crystal & symmetry & case & theory & computed E_g^dir [eV] & measured \\
\hline
PdCs2F6 & Fm-3m & +1% uniaxial strain parallel to [111] & DFT (PBE) & 2.360 & - \\
ordered Sc0.5Ga0.5N & R-3m & - & GW (G0W0 from PBE) & 3.680 & - \\
ordered Mg0.25Zn0.75O & P3m1 & (0001) plane strained biaxially by -1.5% & HSE06@PBE & 2.819 & Mg0.25Zn0.75O (alloy, wurtzite, P63mc): band gap = 3.8 eV (film, 300 K, optical absorption) \\
Ti2PbBaO6 & Pmm2 & (010) plane strained biaxially by -0.8% & hybrid DFT (HSE06) & 3.386 & - \\